Calculated properties

r²SCAN gives Sr2MnOsO6 [I-4, no. 82] a mean atomic volume of 12 Å³ per atom.
r²SCAN predicts that Ti2CAs [P63/mmc, no. 194] has a mean atomic volume of 13 Å³ per atom.
r2SCAN+U predicts that CaFe3O6 [C2/m, no. 12] has a mean atomic volume of 13 Å³ per atom.
r²SCAN gives Mo3Ga3GeSi2 [C2] a mean atomic volume of 14 Å³ per atom.
r²SCAN gives InO(OH) (indium oxyhydroxide) [Pmn21, no. 31] a mean atomic volume of 10 Å³ per atom. Measurements on it find a volume of 9.80 Å³/atom (diffraction).
r²SCAN predicts that bcc vanadium (treated as non-magnetic) has a mean atomic volume of 13 Å³ per atom. Experiment gives V (Im-3m) a volume of 13.88 Å³/atom (diffraction).
HSE06+D3 predicts that NaLiThN2 [P-3m1, no. 164] has a mean atomic volume of 14 Å³ per atom.
r2SCAN+rVV10 gives tetragonal CsPb2Cl5 a mean atomic volume of 30 Å³ per atom. Experimentally, CsPb2Cl5 (I4/mcm) has a volume of 30.19 Å³/atom (223 K, diffraction).
r2SCAN+rVV10 predicts that ordered K2.5Na0.5P [P3m1, no. 156] has a mean atomic volume of 33 Å³ per atom.
r²SCAN predicts that rock-salt europium sulfide has a mean atomic volume of 25 Å³ per atom. In the lab, EuS (Fm-3m) shows a volume of 26.58 Å³/atom (diffraction).
r²SCAN gives CuMn2F6 [P21/c, no. 14] a mean atomic volume of 12 Å³ per atom.
r2SCAN+rVV10 predicts that NiCo2O3 [P-3m1] has a mean atomic volume of 9 Å³ per atom.